Simulation summary

PBE+D3(BJ) run on GeHg2SnO5 (No. 156), at 4.5 GPa finished: volume = 14 Å³/atom
r2SCAN run on FeCu (No. 187), -3% biaxial strain in (10-10), no Poisson relaxation finished: theoretical energy gap = 0.0 eV
Stillinger-Weber (force field) run on ZnCdS2 (No. 156) (remark: without LO-TO splitting) finished: top zone-centre optical mode = 448 1/cm
PBEsol run on PbZrBa2O6 (No. 123), +2% axial strain along [001] at fixed cross-section finished: average nearest-neighbor distance ⟨d_NN⟩ = 2.283 Å, shortest center-to-vertex distance in the Zr coordination polyhedron = 2.090 Å, maximum first-shell bond length around zirconium = 2.116 Å
PBE run on Al3CuAg (No. 8) finished: D(E) averaged from about 0.2 eV below to about 0.2 eV above E_F = 0.316 states/eV per atom
SevenNet-0 (machine-learned potential) run on IrVO3 (R3c) (remark: not the ground state) finished: bulk modulus = 212 GPa
SevenNet-0 (machine-learned potential) run on TaDySrBaO6 (No. 216) finished: volume = 15 Å³/atom
PBE run on AuPt2Fe (No. 123) (remark: not the ground state) finished: magnetic moment = 1.0 μB/atom
rev-vdW-DF2 run on MoWTe4 (No. 187), at 3 GPa finished: length of lattice vector a = 3.501 Å, c = 13.61 Å, crystal density = 9.083 g cm⁻³, average nearest-neighbor distance ⟨d_NN⟩ = 2.726 Å, shortest center-to-vertex distance in the W coordination polyhedron = 2.729 Å, maximum first-shell bond length around tungsten = 2.729 Å
revPBE run on ZnCd2S3 (No. 119) finished: theoretical direct band gap = 1.379 eV
PBE run on BiSbTe3 (No. 9), at 1.5 GPa finished: maximum first-shell bond length around bismuth = 3.569 Å, volume strain ε_V = -7.036 %
BLYP run on HfZr3O8 (Immm), on the lattice of HfNb3O8 finished: theoretical direct band gap = 3.563 eV
WC run on MnPtCoFe (No. 47) (remark: not the ground state) finished: D(E) averaged from about 0.2 eV below to about 0.2 eV above E_F = 1.526 states/eV per atom, average v_F = 2.580 10⁵ m/s, spin polarization near E_F = 44.23 %, largest local magnetic moment (spin contribution) = 2.027 μB
PBE run on NbFePb2O6 (No. 123), under biaxial strain of +1.2% in the (001) plane (remark: not the ground state) finished: spin polarization near E_F = -43.01 %, largest local magnetic moment (spin contribution) = 3.486 μB, strain energy = 2.922 meV/atom, direction-averaged in-plane stress σ_ip (positive for tension) = 3.110 GPa [experimental value: unstrained PbFe0.5Nb0.5O3 (alloy, rhombohedral perovskite, R3): ordered moment 2.55 μB (polycrystal, for Fe, 4.2 K, neutron diffraction)]
PBEsol run on Ge2SSe (No. 166) finished: volume = 20 Å³/atom
PBE run on Ti5Hf3N8 (No. 115) finished: D(E) averaged from about 0.4 eV below to about 0.4 eV above E_F = 0.417 states/eV per atom, relative energy E_rel (reference: Pmmm ordering) = -3.179 meV/atom
LDA run on Cr2N (No. 162), at the lattice parameters of Ta2N finished: D(E) averaged from about 0.2 eV below to about 0.2 eV above E_F = 1.355 states/eV per atom, spin polarization near E_F = 19.63 %, largest local magnetic moment (spin contribution) = 0.364 μB
PBE run on tetragonal InTe, -0.75% axial strain in the [110] direction finished: theoretical energy gap = 0.0 eV [experimental value: unstrained InTe (I4/mcm): band gap 0.22 eV (polycrystal, optical absorption)]
HSE06@PBE run on Al2GaAs3 (No. 156) finished: theoretical energy gap = 1.9 eV
PBE+U run on Cs2RbNi2F7 (I4/mmm) finished: length of lattice vector a = 4.204 Å, c = 23.15 Å
PET-OMat-S (machine-learned potential) run on Si2CO6 (No. 5), under biaxial strain of -0.5% in the (001) plane finished: strain energy = 0.272 meV/atom, direction-averaged in-plane stress σ_ip (positive for tension) = -0.829 GPa
r²SCAN+SOC run on Hf2Ti5IrSi8 (Pm), +3.6% biaxial strain in the (010) plane, other dimensions held finished: D(E) averaged from about 0.4 eV below to about 0.4 eV above E_F = 0.485 states/eV per atom
PBE run on Ta7NbC8 (C2/m), +1% biaxial strain in the (001) plane finished: volume = 11 Å³/atom
PBE run on AlBN2 (P3m1) finished: m_e* = 0.50 m_e
PBEsol run on half-Heusler SnNiHf (No. 216) finished: length of lattice vector a = 6.034 Å, crystal density = 10.76 g cm⁻³, average nearest-neighbor distance ⟨d_NN⟩ = 2.613 Å [experimental value: a = 6.083 Å (quoted from Jeitschko), density 10.5 g/cm³ (AgAsMg type, powder, X-ray density)]
PW91 run on Nb5ZrC6 (No. 12) finished: D(E) averaged from about 0.4 eV below to about 0.4 eV above E_F = 0.360 states/eV per atom
r²SCAN+rVV10 run on Ga2InN3 (No. 193) finished: m_e* = 0.15 m_e
LDA run on Mg3As2 (No. 224) finished: volume = 23 Å³/atom [experimental value: volume 22.70 Å³/atom (diffraction)]
PBE run on AlCuAg (No. 156), -2.4% axial strain in the [0001] direction finished: D(E) averaged from about 0.2 eV below to about 0.2 eV above E_F = 0.307 states/eV per atom, average v_F = 9.035 10⁵ m/s
r²SCAN+D3(BJ) run on LaTe2 (Pa-3) (remark: doubtful) finished: D(E) averaged from about 0.4 eV below to about 0.4 eV above E_F = 0.852 states/eV per atom
PBE+U run on Ni12Gd2As4P3 (No. 174) finished: magnetic moment = 0.0 μB/atom
PBE run on Zn5CdS4Se2 (No. 156) finished: direction-averaged hole mass m_h (harmonic mean) = 0.342 m_e, polycrystalline shear modulus in the Voigt-Reuss-Hill approximation = 27.22 GPa, Hill Young's modulus E_H = 71.27 GPa, stiffness matrix element C11 = 99.84 GPa, stiffness matrix element C12 = 46.36 GPa